Simulation summary

As measured, unstrained CuGaSe2 (I-42d) has a volume of 21.76 Å³/atom (293 K, diffraction). CuGaSe2 (Pmn21) (-1% biaxial strain in the (100) plane) was studied in LDA, where its volume per atom equals 21 Å³ per atom.
NiIrMnNb (Pmm2) was studied in MACE-MPA-0 (machine-learned potential), where its volume per atom equals 14 Å³ per atom.
Within PW91, Al₆WTi (P4/mmm) is found to have a volume per atom of 15 Å³ per atom.
When ZrSi (Cmcm) is measured, the volume is 17.49 Å³/atom (diffraction). Within PET-MAD-S 1.6 (machine-learned potential), zirconium monosilicide (Cmmm) is found to have a volume per atom of 18 Å³ per atom.
ZnCd₃S₃Se (P3m1) was studied in PBE, where its volume per atom equals 26 Å³ per atom.
Within EAM (force field), Co₃Mo₃Ta₂ (Amm2) (under an applied pressure of 9 GPa) is found to have a volume per atom of 14 Å³ per atom.
As measured, CdTe (F-43m) has a volume of 34.01 Å³/atom (diffraction). rocksalt cadmium telluride (Fm-3m) was studied in MACE-MPA-0 (machine-learned potential), where its volume per atom equals 29 Å³ per atom.
Within PBE, AlB2-type niobium diboride (P6/mmm) is found to have a volume per atom of 9 Å³ per atom.